- SnGe (C2/m), at 2 GPa: PET-OMat-S (machine-learned potential) volume 28.7 Å³/atom
- tetragonal ordered MgSe₀.₂₅Te₀.₇₅ (I4̄2m), -1.6% biaxial strain in the (001) plane: r2SCAN+D4 mean electronic relative permittivity 4.837, long-wavelength refractive index (mean over directions) 2.199, birefringence (extraordinary less ordinary index) 0.014
- monoclinic WTiN (P2/m), on the lattice of WMoN: HISS density of states within about 0.2 eV of the Fermi level 0.398 states/eV per atom
- monoclinic Ag₆AsPS₈ (Pm), -0.8% uniaxial strain along [100]: DFT-PBEsol energy relative to the unstrained cell 0.231 meV/atom, uniaxial stress, positive in tension -0.414 GPa
- rhombohedral MgGeTe₂ (R3̄m): DFT-PBEsol (remark: doubtful) mean electronic relative permittivity 19.28, long-wavelength refractive index (mean over directions) 4.391
- tetragonal SrTiSb (I4/mmm), +1% biaxial strain in the (110) plane: DFT-PBEsol density of states within about 0.2 eV of the Fermi level 1.040 states/eV per atom, energy relative to the unstrained cell 1.629 meV/atom, mean in-plane stress, positive in tension 0.964 GPa
- cubic GeP₂ (Pa3̄), at 8 GPa: MACE-MPA-0 (machine-learned potential) volume 16.7 Å³/atom
- rhombohedral ordered Sc₀.₅In₀.₅N (R3̄m): PET-OMAD-S (machine-learned potential) formation energy -0.95 eV/atom
- ZnIn2Se4 (P-42m), +1% biaxial strain in the (001) plane: DFT (LDA) energy relative to the unstrained cell 0.836 meV/atom, mean in-plane stress, positive in tension 0.515 GPa
- LiYS2 (I41/amd): DFT-r2SCAN formation energy -2.14 eV/atom
- orthorhombic PbSnO₃ (Pnma): DFT-HSE06 calculated smallest direct gap 3.137 eV [experimental value: PbSnO3 (Fd-3m): band gap = 2.8 eV (powder, UV-vis diffuse reflectance)]
- orthorhombic LaCeIr₂Ga₆ (Amm2), -1% biaxial strain in the (001) plane: MACE-MPA-0 (machine-learned potential) (remark: without LO-TO splitting) highest zone-center phonon 239 cm-1
- monoclinic NbV₅ (C2/m): DFT-PBEsol density of states within about 0.4 eV of the Fermi level 1.556 states/eV per atom
- orthorhombic BiSbOSe₂ (Cmc2₁): SevenNet-l3i5 (machine-learned potential) (remark: doubtful: the cell and its end members may not have kept one structure) energy of mixing from Bi2OSe2 and Sb2OSe2 in the Cmc21 structure 14.55 meV/atom
- hexagonal Co₄PtNi (P6/mmm), at 12 GPa: r2SCAN+SOC calculated band gap 0.00 eV
- Cu2SiO4 (I-42d), -0.8% biaxial strain in the (001) plane: DFT-HSE06 magnetic moment 0.29 μB/atom
- monoclinic InCl₂Br (C2/m): HSE06+D3 density 3.771 g/cm³, mean distance to the nearest neighbour 2.570 Å, lattice constant a 6.470 Å, lattice constant b 11.59 Å, lattice constant c 6.542 Å, β of the conventional cell 107.4 °
- LiCu3TiSe4 (P-43m): r2SCAN+SOC formation energy -0.83 eV/atom
- orthorhombic SrRh₂B₂ (Fddd): DFT-PBEsol volume 14.8 Å³/atom [experimental value: volume = 15.02 Å³/atom (diffraction)]
- orthorhombic MoP₂ (Cmc2₁), +6.75% shear strain between [001] and [010]: SOGGA11 calculated band gap 0.00 eV [experimental value: unstrained MoP2 (orthorhombic Cmc21): band gap = 0 eV (metallic, no gap)]
- cubic LiTiPdAl (F4̄3m): DFT-r2SCAN mean lattice thermal conductivity at 300 K 15.48 W/(m K), mean lattice thermal conductivity at 300 K with a single isotope of each element 16.63 W/(m K)
- orthorhombic NbTaCo (Imma): MACE-MPA-0 (machine-learned potential) shear modulus (Hill average) 74.09 GPa, Young's modulus (Hill average) 198.1 GPa, Poisson's ratio (Hill average) 0.337, longitudinal speed of sound in a polycrystal 5.092 km/s, transverse speed of sound in a polycrystal 2.525 km/s, elastic Debye temperature 335.9 K
- V4Cr (I4/m): DFT-PBEsol elastic constant C33 328.2 GPa, elastic constant C44 19.70 GPa, Poisson's ratio (Hill average) 0.409, longitudinal speed of sound in a polycrystal 6.261 km/s, transverse speed of sound in a polycrystal 2.457 km/s, elastic Debye temperature 356.9 K
- trigonal BeZn₅S₆ (P3m1): DFT-r2SCAN density 3.899 g/cm³, mean distance to the nearest neighbour 2.276 Å, lattice constant a 3.746 Å, lattice constant c 18.51 Å, mean distance from the S site to its 4 nearest neighbours 2.302 Å
- monoclinic Ag₂HgGeSe₃Te (Cm), at 3 GPa: DFT-r2SCAN lattice constant a 8.510 Å, lattice constant b 8.168 Å, lattice constant c 7.207 Å, density 6.855 g/cm³, mean distance to the nearest neighbour 2.472 Å, shortest distance from Ag to its first shell of neighbours 2.547 Å
- Rh2In2Sn (P-3m1), +3% biaxial strain in the (0001) plane, other dimensions held: DFT-r2SCAN (remark: without LO-TO splitting) highest zone-center phonon 182 cm-1
- tetragonal Li₃BN₂ (P4₂/mnm), at 5 GPa: DFT-PBEsol (remark: without LO-TO splitting) highest zone-center phonon 1733 cm-1
- trigonal Al₆P₂AsSb₃ (P3m1), +1.5% biaxial strain in the (11-20) plane: r2SCAN+D3(BJ) energy relative to the unstrained cell 5.049 meV/atom, mean in-plane stress, positive in tension 2.144 GPa
- rhombohedral Nb₃Co₄Zn (R3̄m), on the lattice of Cr3Co4Zn: GAM calculated band gap 0.00 eV
- Ru: DFT-HSE06 volume 13.2 Å³/atom [experimental value: volume = 13.55 Å³/atom (diffraction)]
- monoclinic ordered Al₀.₅Sc₀.₅N (C2/m), -1.5% biaxial strain in the (100) plane: DFT-PBEsol (remark: doubtful) static dielectric constant 39.2
- AgAuO2 (Pmmm): PET-OMAD-S (machine-learned potential) lowest optical phonon at the zone centre (negative if imaginary) -28.41 cm⁻¹